Calculated properties

Calculations on tetragonal LaNiGe2Si (I4mm, tetragonal) with DFT (r2SCAN) yield a mean density of states in a window of roughly ±0.2 eV centred on E_F of 0.231 states/eV per atom, a Drude ħω_p (rms average over x, y and z) of 4.676 eV, an intraband plasma energy for polarisation parallel to the basal plane of 5.403 eV, a bare c-axis plasma frequency ω_p,c of 2.686 eV, a direction-averaged ρλ of 19.75 10⁻¹⁶ Ω m² and an ab-plane ρ × λ of 15.32 10⁻¹⁶ Ω m².
With optB86b-vdW, we obtain for orthorhombic Mo3AlGa2Sb3 (Fmm2, orthorhombic) (biaxially strained by -2.4% in the (100) plane) a mean density of states in a window of roughly ±0.2 eV centred on E_F of 0.129 states/eV per atom.
Calculations on monoclinic ordered TiS0.5Se1.5 (Pm, monoclinic) with r2SCAN+D3(BJ) yield a mean density of states in a window of roughly ±0.2 eV centred on E_F of 0.186 states/eV per atom.
With optB88-vdW, we obtain for La2Ag2SiZn (P3m1) a mean density of states in a window of roughly ±0.2 eV centred on E_F of 0.894 states/eV per atom.
With r2SCAN+SOC, we obtain for orthorhombic ordered Ta0.25Nb0.75Mo (Pmmm, orthorhombic) (uniaxial strain ε = +0.8% along [010]) a mean density of states in a window of roughly ±0.2 eV centred on E_F of 0.589 states/eV per atom, an energy relative to the unstrained structure of 0.644 meV per atom and a uniaxial stress (tension positive) of 1.471 GPa.
Calculations on tetragonal Ti4RhCu3 (P4mm, tetragonal) with DFT-PBEsol yield a mean density of states in a window of roughly ±0.2 eV centred on E_F of 0.664 states/eV per atom.
Calculations on Ba2Rh2Zn (R-3m) with DFT (r2SCAN) (remark: doubtful) yield a mean density of states in a window of roughly ±0.2 eV centred on E_F of 0.600 states/eV per atom.
With DFT-PBEsol, we obtain for tetragonal Pd2CuSn (P4/mmm, tetragonal) a mean density of states in a window of roughly ±0.2 eV centred on E_F of 0.380 states/eV per atom, a Fermi velocity averaged over the Fermi surface of 6.982 10⁵ m/s, a Drude ħω_p (rms average over x, y and z) of 6.305 eV, an intraband plasma energy for polarisation parallel to the basal plane of 5.486 eV, a bare c-axis plasma frequency ω_p,c of 7.686 eV and a direction-averaged ρλ of 10.32 10⁻¹⁶ Ω m².
Calculations on rhombohedral Sc2In2S (R-3m, rhombohedral) with r2SCAN+SOC yield a mean density of states in a window of roughly ±0.2 eV centred on E_F of 0.614 states/eV per atom.
With DFT (r2SCAN), we obtain for LuCu4In (F-43m) (+3.6% biaxial strain in the (001) plane) a mean density of states in a window of roughly ±0.2 eV centred on E_F of 0.109 states/eV per atom, an energy relative to the unstrained structure of 21.96 meV per atom and an average in-plane stress (σ_xx + σ_yy)/2 (tensile > 0) of 6.149 GPa.
With DFT-PBEsol, we obtain for Cu4As (I4/m) (+1.2% uniaxial strain along [110]) a mean density of states in a window of roughly ±0.2 eV centred on E_F of 0.301 states/eV per atom, an energy relative to the unstrained structure of 0.566 meV per atom and a uniaxial stress (tension positive) of 1.150 GPa.
Calculations on trigonal AuGeSb (P3m1, trigonal) with hybrid DFT (HSE06) yield a mean density of states in a window of roughly ±0.2 eV centred on E_F of 0.377 states/eV per atom and a Fermi velocity averaged over the Fermi surface of 12.78 10⁵ m/s.
Calculations on Ta2Pb (I4/mmm) (-2.4% biaxial strain in the (110) plane) with MS2 yield a mean density of states in a window of roughly ±0.2 eV centred on E_F of 0.396 states/eV per atom, a Fermi velocity averaged over the Fermi surface of 5.301 10⁵ m/s, an energy relative to the unstrained structure of 24.86 meV per atom and an average in-plane stress (σ_xx + σ_yy)/2 (tensile > 0) of -9.010 GPa.
With optB86b-vdW, we obtain for hexagonal Y3PdNiCuAl3 (P-6, hexagonal) a mean density of states in a window of roughly ±0.2 eV centred on E_F of 0.772 states/eV per atom.
With DFT (r2SCAN), we obtain for Ni3In (P63/mmc) (+4.5% biaxial strain in the (11-20) plane) a mean density of states in a window of roughly ±0.2 eV centred on E_F of 0.924 states/eV per atom, a spin polarization near the Fermi level of -54.82 %, a maximum atom-resolved spin moment of 0.444 μB, an energy relative to the unstrained structure of 41.46 meV per atom and an average in-plane stress (σ_xx + σ_yy)/2 (tensile > 0) of 10.67 GPa.
With DFT-PBEsol, we obtain for Mn2AlB2 MAB phase (Cmmm) (+1% biaxial strain in the (001) plane) a mean density of states in a window of roughly ±0.2 eV centred on E_F of 0.543 states/eV per atom, a spin polarization near the Fermi level of 17.99 %, a maximum atom-resolved spin moment of 0.389 μB, an energy relative to the unstrained structure of 3.018 meV per atom and an average in-plane stress (σ_xx + σ_yy)/2 (tensile > 0) of 5.325 GPa. As measured, unstrained Mn2AlB2 (Cmmm) has an ordered moment of 0.71 μB (for Mn, at 1.6 K, by neutron diffraction).